With PBE+U, we obtain for LiFeC2O6 [#155] (+1.5% uniaxial strain parallel to [0001]) a calculated E_gap of 1.61 eV.
With DFT-HSE06, we obtain for Mo3S4Se2 [#164] a calculated E_gap of 0.00 eV.
Experiment gives unstrained YTl3 (L1_2, Pm-3m) a band gap of 0 eV (a metal, no gap). With DFT-PBEsol, we obtain for YTl3 [#221] (same cell size and shape as YIn3) a calculated E_gap of 0.00 eV.
Calculations on GdMn2Sb2 [#164] (6 GPa) with WC yield a calculated E_gap of 0.00 eV.
With HSE06@PBE, we obtain for cubic perovskite YAlO3 [#221] a calculated E_gap of 4.71 eV.
Measurements on AlP (zincblende, F-43m) find a band gap of 2.45 eV (298 K, indirect). Calculations on wurtzite AlP [#186] with GW (G0W0@PBE) yield a calculated E_gap of 2.80 eV.
Calculations on NbTiN2 [#123] (-1% equibiaxial strain in (100)) with WC yield a calculated E_gap of 0.00 eV.
Calculations on SnWO5 [#31] (3 GPa) with DFT-PBEsol yield a calculated E_gap of 0.68 eV.
Experiment gives CuGaO2 (phase not stated) an optical gap of 3.6 eV (direct absorption edge, at F and L points). Calculations on 2H-CuGaO2 with WC yield a calculated E_gap of 0.88 eV.
Calculations on AlBN2 [#115] with DFT-r2SCAN yield a calculated E_gap of 3.63 eV.
As measured, unstrained InSe (phase not stated) has a band gap of 1.2 eV (approximate). With PBE0@PBE, we obtain for monoclinic InSe [C2/m] (+2.25% uniaxial strain along [010]) a calculated E_gap of 1.62 eV.
In experiments on MgZn2O3 (alloy, P63mc), the band gap is 3.99 eV (film, optical transmission). With HSE06@PBE, we obtain for MgZn2O3 [#156] (-3% uniaxial deformation along [1-100], cell otherwise fixed) a calculated E_gap of 3.11 eV.
With DFT-PBEsol, we obtain for ScTaO4 [#65] (ε_biax = -3% in the (100) plane, all other strains zero) a calculated E_gap of 2.49 eV.
Calculations on Zr4CAs4 [#139] (3 GPa) with DFT-PBE yield a calculated E_gap of 0.00 eV.
As measured, ZnO (P63mc) has a band gap of 3.37 eV (wurtzite, bulk). Calculations on ZnO with GW (G0W0@PBE) yield a calculated E_gap of 2.04 eV.
Calculations on ScAlN2 [C2/m] with r2SCAN+SOC yield a calculated E_gap of 1.17 eV.
Calculations on Ga3BAs4 [#160] (same cell size and shape as In3BAs4) with DFT-PBE yield a calculated E_gap of 0.00 eV.
With HSE06@PBE, we obtain for HfSn2SiO8 [Cmmm] (+3% biaxial strain in the (001) plane, other dimensions held) a calculated E_gap of 3.51 eV.
Calculations on Sc3Al2N5 [#12] with DFT-PBEsol yield a calculated E_gap of 0.50 eV.
Calculations on Mo2SSeTe2 [#156] (+1.5% equibiaxial strain in (0001)) with HSE06@PBE (remark: doubtful: the step to a band edge, which was taken from another method's bands, may not hold here) yield a calculated E_gap of 0.66 eV.
In the lab, Ga0.5In0.5Sb (alloy, F-43m) shows a band gap of 0.43 eV. Calculations on CuAu-ordered InGaSb2 with DFT-HSE06 yield a calculated E_gap of 0.00 eV.
In experiments on LiInO2 (I41/amd), the band gap is 4.0 eV (tetragonal, powder, UV-vis diffuse reflectance). Calculations on alpha-LiFeO2-type LiInO2 with DFT-PBE yield a calculated E_gap of 2.01 eV.
Calculations on Zn3ScGaO6 [#160] with DFT-PBE yield a calculated E_gap of 1.15 eV.
When YTaO4 (phase not stated) at ambient pressure is measured, the optical gap is 5.0 eV (luminescence excitation spectrum). With HSE06@PBE, we obtain for YTaO4 [#115] (4.5 GPa) a calculated E_gap of 4.34 eV.
As measured, unstrained HfS2 (P-3m1) has a band gap of 1.96 eV (indirect). With DFT-r2SCAN, we obtain for CdI2-type HfS2 (-3% equibiaxial strain in (0001)) a calculated E_gap of 0.89 eV.
Calculations on an atomically thin sheet of Hg3Ga3Se2STe3 (same cell size and shape as In3Ga3Se2STe3) with DFT-PBEsol yield a calculated E_gap of 0.00 eV.
With HSE06@PBE, we obtain for an atomically thin sheet of InI a calculated E_gap of 2.54 eV.
As measured, Li2HfTeO6 (R3) has a band gap of 3.98 eV (powder). With revTPSS, we obtain for Li2HfTeO6 [#146] a calculated E_gap of 3.39 eV.
Calculations on Na2O [#224] (same cell size and shape as Ag2O) with DFT-PBE yield a calculated E_gap of 0.72 eV.
Calculations on Ca2NBr [#166] (+0.75% equibiaxial strain in (0001)) with DFT-PBE yield a calculated E_gap of 2.40 eV.
Calculations on Pt3Ni3As2 [#115] with DFT-r2SCAN yield a calculated E_gap of 0.00 eV.
With PBE0, we obtain for PbSiC2 [#156] a calculated E_gap of 2.29 eV.